compound	symmetry	case	method	remark	highest optical phonon frequency at Γ [cm-1]	measured
SnGe	P63mc	+1.2% biaxial strain in the (11-20) plane	GGA-PBE	without LO-TO splitting	218	-
In5As3Sb2	R3m	-	MACE-MPA-0+D3(BJ) (machine-learned potential)	without LO-TO splitting	213	-
MgO	P42/mnm	on the lattice of ZnO	BLYP	without LO-TO splitting	605	unstrained MgO (rocksalt, Fm-3m): highest zone-centre phonon = 396.5 cm⁻¹ (single crystal, 295 K, infrared reflectance)
WTaCN	P6̄	-	PET-OMat-S (machine-learned potential)	without LO-TO splitting	797	-
FeCoNi	P3m1	-	PET-OMat-S (machine-learned potential)	without LO-TO splitting	269	-
Mg3HgF8	Pmmm	-	DFT-LDA	doubtful; without LO-TO splitting	632	-
AlCuTi₂	P4/mmm	-	MACE-MPA-0 (machine-learned potential)	without LO-TO splitting	318	-
AlBP₂	P6̄m2	-	DFT-LDA	without LO-TO splitting	730	-
Ni₆CoPd	R3̄m	-	PET-OMat-S (machine-learned potential)	without LO-TO splitting	253	-
NiAl2B6	R-3m	-	GGA-PBE	without LO-TO splitting	932	-
Ta₃As₅	Pmmm	-	PET-OMat-S (machine-learned potential)	without LO-TO splitting	209	-
Fe4Co3Pd	Im-3m	-	EAM (force field)	without LO-TO splitting	322	-
GeSi₅	P3m1	-	GGA-PBEsol	without LO-TO splitting	497	-
magnesium hafnate	I4/mcm	-	GGA-PBE	without LO-TO splitting	901	-
Cd3SeTe2	P3m1	at 6 GPa	PET-MAD-S 1.6 (machine-learned potential)	without LO-TO splitting	208	-
zinc-blende SiGe	F-43m	-	GGA-PBE	without LO-TO splitting	403	Si0.5Ge0.5 (diamond-type random alloy, Fd-3m): highest zone-centre phonon = 490 cm⁻¹ (film, 300 K, Raman scattering)
ordered PbHgS₁.₇₅Se₀.₂₅	Cm	-	PET-OMat-S (machine-learned potential)	without LO-TO splitting	257	-
CsGeI₂Br	Pmmm	ε_biax = -1% in the (001) plane	r2SCAN meta-GGA	without LO-TO splitting	136	-
NiRu	Pm3̄m	-	GGA-PBE	without LO-TO splitting	225	-
rock-salt titanium mononitride	-	-	PW91	without LO-TO splitting	509	-
GaAlAsSb	R3m	at 1 GPa	PET-MAD-S 1.6 (machine-learned potential)	without LO-TO splitting	334	-
Co3IrSi4	R3	-	GFN1-xTB (tight binding)	without LO-TO splitting	387	-
Al2Cu	P-3m1	-2% biaxial strain in the (0001) plane	r2SCAN meta-GGA	without LO-TO splitting	359	-
ordered BaZr₀.₅Ti₀.₅O₃	Fm3̄m	+1.5% strain along the [110] axis, no transverse cell relaxation	GGA-PBEsol	without LO-TO splitting	761	-
Ga4Te3S	P3m1	-	PET-OMat-S+D3(BJ) (machine-learned potential)	without LO-TO splitting	288	-
Cd₂AsI	R3m	-	optB88-vdW	without LO-TO splitting	210	-
AlAgAu₂Li₄	R3̄m	-	MACE-MPA-0 (machine-learned potential)	without LO-TO splitting	400	-
wurtzite InAs	P63mc	+1% biaxial strain in the (0001) plane	GGA-PBEsol	without LO-TO splitting	207	InAs (P63mc): highest zone-centre phonon = 217.2 cm⁻¹ (nanostructure, 78 K, Raman scattering)
PtNa₂O₂	Immm	biaxially strained by +2.4% in the (001) plane, cell otherwise fixed	PET-OMAD-S (machine-learned potential)	without LO-TO splitting	544	-
rock-salt cesium iodide	-	ε_biax = +1.5% in the (001) plane	GGA-PBEsol	without LO-TO splitting	65	unstrained CsI (Pm-3m): highest zone-centre phonon = 63.71 cm⁻¹ (measured phonon dispersion)
MgCdZnO3	P3m1	-	SevenNet-0 (machine-learned potential)	without LO-TO splitting	507	-
RbLuF4	R-3m	-	GGA-PBEsol	without LO-TO splitting	476	-